DFT results

Q: What does r2SCAN+rVV10 give for V2F5 (C2/c)?
A: The largest atomic moment is 1.92 μB and the lead of parallel spins over the best other order is 6.9 meV per magnetic atom.

Task: estimate the r2SCAN meta-GGA result for Mn3FeGaS6 (P63).
Answer: largest atomic moment 4.07 μB, magnetisation 0.00 T and lead of parallel spins over the best other order -230 meV per magnetic atom

Task: estimate the r2SCAN+rVV10 result for NbTe₂Cl₅ (P-1) (remark: the magnetic order is undecided).
Answer: largest atomic moment 0.28 μB, magnetisation 0.00 T and lead of parallel spins over the best other order -1 meV per magnetic atom

Task: estimate the r2SCAN+rVV10 result for NiS3 (Pnnm).
Answer: largest atomic moment 0.91 μB, magnetisation 0.18 T, size of the spin polarisation at Fermi level 98 % and lead of parallel spins over the best other order 20.6 meV per magnetic atom

Q: What does r2SCAN+U give for FeO(OH) (P2₁2₁2₁)?
A: The largest atomic moment is 3.68 μB, the magnetisation is 0.00 T and the lead of parallel spins over the best other order is -288 meV per magnetic atom.
When FeO(OH) (Pnma) is measured, the ordered moment is 4.45 μB (for Fe, at 15 K, by neutron diffraction, on a powder). When FeO(OH) (goethite, Pnma) is measured, the saturation magnetisation is 0.0025 T (weak moment from uncompensated spins at vacancies).

Task: estimate the HSE06 hybrid DFT result for Sr₂NbMoO₆ (P2₁/c).
Answer: largest atomic moment 1.52 μB, magnetisation 0.00 T and lead of parallel spins over the best other order -91 meV per magnetic atom

Task: estimate the r2SCAN+U result for CuCoF6 (C2/m).
Answer: largest atomic moment 3.08 μB, magnetisation 0.00 T and lead of parallel spins over the best other order -197 meV per magnetic atom

Q: What does r2SCAN+U give for Mn₂TiTcO₆ (P-1)?
A: The largest atomic moment is 4.12 μB, the magnetisation is 0.00 T and the lead of parallel spins over the best other order is -154 meV per magnetic atom.

Q: What does r2SCAN+U+rVV10 give for VF₄ (Cmce)?
A: The largest atomic moment is 0.75 μB, the magnetisation is 0.00 T and the lead of parallel spins over the best other order is -14 meV per magnetic atom.

Task: estimate the DFT (PBE) result for Co₃Rh₄Ga (Im-3m).
Answer: largest atomic moment 2.11 μB, magnetisation 1.02 T, size of the spin polarisation at Fermi level 83 % and lead of parallel spins over the best other order 20 meV per magnetic atom

Q: What does r2SCAN meta-GGA give for ScCrS3 (Pnma)?
A: The largest atomic moment is 2.65 μB, the magnetisation is 0.00 T and the lead of parallel spins over the best other order is -3 meV per magnetic atom.

Task: estimate the DFT (PBE) result for ordered K₀.₅Na₀.₅NiF₃ (Fm-3m).
Answer: largest atomic moment 1.55 μB, magnetisation 0.00 T and lead of parallel spins over the best other order -199 meV per magnetic atom